In the lab, AlN (P63mc) shows a volume of 10.43 Å³/atom (diffraction). MEAM (force field) predicts that aluminum nitride in P6<sub>3</sub>/mmc, no. 194 (optimized from the NiAs prototype) has a mean atomic volume of 9.0 A^3/atom.
PBEsol predicts that Fe<sub>2</sub>GaO<sub>4</sub> in Imma, no. 74 ((100) in-plane biaxial strain of +0.5%) has a mean atomic volume of 10.3 A^3/atom.